DFT results

- wurtzite silicon carbide, +0.8% biaxial strain parallel to (101̄0): PET-OMAD-S (machine-learned potential) cell volume per atom 10.5 A^3/atom; vs lab value: unstrained SiC (P63mc): volume 10.34 Å³/atom (diffraction)
- In₇As₃Sb₄ [Cm, monoclinic]: r2SCAN meta-GGA cell volume per atom 32.2 A^3/atom
- cadmium telluride, uniaxially strained by +2.4% along [001]: DFT (PBEsol) cell volume per atom 34.0 A^3/atom; vs lab value: unstrained CdTe (F-43m): volume 34.01 Å³/atom (diffraction)
- intermetallic MoAl₂ [I4₁/amd, tetragonal], pressure: 4 GPa: EAM (force field) (remark: doubtful: it relaxed to a cell whose proportions differ from the given one's by over 8%) cell volume per atom 16.3 A^3/atom
- aluminum nitride [P6̄m2, hexagonal]: RPBE cell volume per atom 9.2 A^3/atom; vs lab value: AlN (P63mc): volume 10.43 Å³/atom (diffraction)
- Ba₃GeO₅ [I4/mcm, tetragonal], +1.5% biaxial strain parallel to (001): DFT (PBE) cell volume per atom 18.2 A^3/atom
- AgAuPd2In8 [P422]: DFT (PBEsol) cell volume per atom 20.8 A^3/atom
- Ni2RhCo [Fm-3m]: DFT (PBEsol) cell volume per atom 11.5 A^3/atom
- intermetallic CoAl₃ [P4₂/mnm, tetragonal]: DFT (PBE) cell volume per atom 15.4 A^3/atom
- TiVO4 [I-4m2], +1% biaxial strain in the (110) plane: DFT (PBEsol) cell volume per atom 11.0 A^3/atom
- tantalum niobium tungsten oxide TaNb₂WO₈ [P1̄, triclinic], uniaxially strained by -3% along [010]: PET-OMat-S (machine-learned potential) cell volume per atom 12.2 A^3/atom
- ordered Ga₀.₅Al₀.₅N [P3m1, trigonal], -2.4% biaxial strain parallel to (101̄0): DFT (PBE) cell volume per atom 10.9 A^3/atom
- theta-Al₂Cu, pressure: 3 GPa: DFT-LDA cell volume per atom 13.8 A^3/atom; vs lab value: Al2Cu (I4/mcm) at ambient pressure: volume 14.96 Å³/atom (diffraction)
- PbSiCl₆ [C2, monoclinic]: PBE+D3(BJ) cell volume per atom 28.0 A^3/atom
- LuAP [P6₃/mmc, hexagonal]: revPBE cell volume per atom 11.9 A^3/atom
- baddeleyite-type hafnium dioxide, -3% biaxial strain parallel to (100): DFT (PBE) cell volume per atom 11.4 A^3/atom; vs lab value: unstrained HfO2 (P21/c): volume 11.53 Å³/atom (diffraction)
- antimony [I4₁/amd, tetragonal]: r2SCAN meta-GGA cell volume per atom 29.1 A^3/atom; vs lab value: Sb (R-3m): volume 30.20 Å³/atom (diffraction)
- potassium mercury titanium telluride K₂HgTiTe₄ [I4̄2m, tetragonal], -4.5% biaxial strain parallel to (001): DFT (PBE) cell volume per atom 32.4 A^3/atom
- layered perovskite K₂La₂Ti₃O₁₀, +0.8% biaxial strain parallel to (110): MACE-MPA-0 (machine-learned potential) cell volume per atom 13.7 A^3/atom
- germanium(IV) nitride [P31c, trigonal], -1.6% biaxial strain parallel to (0001): r2SCAN meta-GGA cell volume per atom 12.1 A^3/atom
- indium copper oxide InCu₇O₄ [C2/m, monoclinic], -2% biaxial strain parallel to (100): DFT (PBEsol) cell volume per atom 13.9 A^3/atom
- CaFe2Se4 [I41/amd]: DFT (PBE) cell volume per atom 22.0 A^3/atom
- titanium nickel silicide TiNiSi₄ [R3̄m, rhombohedral]: PET-OMat-S (machine-learned potential) cell volume per atom 14.8 A^3/atom
- indium gallium aluminum arsenide InGaAlAs₃ [P3m1, trigonal]: DFT (PBEsol) cell volume per atom 24.6 A^3/atom
- ordered Sn₀.₂₅Ge₀.₃₇₅Si₀.₃₇₅ [R3m, rhombohedral]: DFT (PBE) cell volume per atom 25.4 A^3/atom
- ordered MoS₀.₅Se₁.₅ [P3m1, trigonal]: rev-vdW-DF2 cell volume per atom 19.8 A^3/atom
- Ga3InO6 [Cm], at 7.5 GPa: DFT (PBE) cell volume per atom 11.3 A^3/atom
- MnCl2 [C2/m]: rev-vdW-DF2 cell volume per atom 22.1 A^3/atom
- Cu₂NF [P4̄m2, tetragonal], pressure: 10 GPa: r2SCAN meta-GGA cell volume per atom 10.7 A^3/atom
- B₁₂PbSn [P4/mmm, tetragonal]: DFT (PBE) cell volume per atom 10.7 A^3/atom
- enargite Cu₃AsS₄: PET-OMat-S (machine-learned potential) cell volume per atom 18.6 A^3/atom; vs lab value: volume 18.46 Å³/atom (diffraction)
- Ca3Au8 [Im-3m], at 4.5 GPa: MACE-MPA-0 (machine-learned potential) cell volume per atom 21.5 A^3/atom